Calculated properties

Crystal	Space group	System	Theory	Remark	Computed energy band gap [eV]	expt.
Hf4Si2AsS	#187	-	revTPSS	-	0.00	-
Ca2MgAg4Ga3	#115	-	HSE06	-	0.00	-
HfNbF6	Fm-3m	-0.5% biaxial strain in the (111) plane	PBEsol	-	0.00	-
C10H6F6N2O2	#2	at 6 GPa	LDA	-	2.48	-
Sc6TeO12	#148	at 4 GPa	PBE0	-	6.40	-
PdSn3Bi3	#107	-	PBEsol	-	0.00	-
BaRhSO6	P312	-	HSEsol	doubtful: the cells may differ in a second way, such as a distortion that only some of them made, so their differences needn't come from the stated change	0.00	-
SrBi2O4	#12	-2% biaxial strain in the (100) plane	HSE06+D3	-	3.95	-
MgB2GeO6	#148	+4.5% shear strain between [1-100] and [0001]	HSE06	-	6.62	-
In3Ga4AlAs8	#6	+2% biaxial strain in the (010) plane, other dimensions held	PBEsol	-	0.00	-
TiSn3SSe7	Pm	-	r2SCAN+D3(BJ)	-	0.00	-
Sb3GaPAs3	#8	on the lattice of In3GaPAs3	r2SCAN	-	0.00	-
Ag10AlCd	#12	-2.25% biaxial strain in the (010) plane, other dimensions held	TM	-	0.00	-
CsRb3Gd4S8	#166	-	HSE12	-	3.24	-
ZrGeO4	I41/a	+4.5% shear strain between [100] and [001]	HSE06	-	5.81	-
LaAsS	#62	-	mBEEF	-	0.00	-
ScCuF6	#166	-	PBEsol+SOC	-	0.15	-
Sc3CoPt2	#123	+1.5% biaxial strain in the (001) plane	PBEsol	-	0.00	-
BaCaTi2O6	#25	-1.2% biaxial strain in the (100) plane	HSE06	-	3.64	-
Zr4SnC2Se	#187	-0.75% biaxial strain in the (0001) plane	HSE06	-	0.00	-
C3H12AlN	#160	on the lattice of C3H12GaN	SCAN+rVV10	-	5.82	-
Ta4Co3	#191	-	HSE06	-	0.00	-
LaAlO	#129	-1% biaxial strain in the (001) plane	HSE06	-	0.00	-
elemental nitrogen (N)	#2	-1.5% uniaxial strain along [010]	r2SCANh	-	8.39	N2 (Pa-3): optical gap 8.5 eV (film, 6 K, VUV absorption)
thiocarbamide (CH4N2S)	#26	-	TASK	-	4.52	-
inverse perovskite La3InN	-	-	AM05	-	0.00	-
BaSrAu3	#38	at 4 GPa	SCAN	-	0.00	-
MnFePtNi5	Amm2	+3% uniaxial strain along [100], other dimensions held	HSE06	-	0.00	-
CoIn2	#225	on the lattice of PdIn2	HSE06	-	0.00	-
CaMg2P2	#139	-	B3PW91	-	1.47	-
MgHgTe2	#31	+0.75% uniaxial strain along [010]	r2SCAN	-	0.94	-
bcc molybdenum	-	+1.2% uniaxial strain along [001]	HSE06	-	0.00	unstrained Mo (Im-3m): band gap 0 eV (a metal, no gap)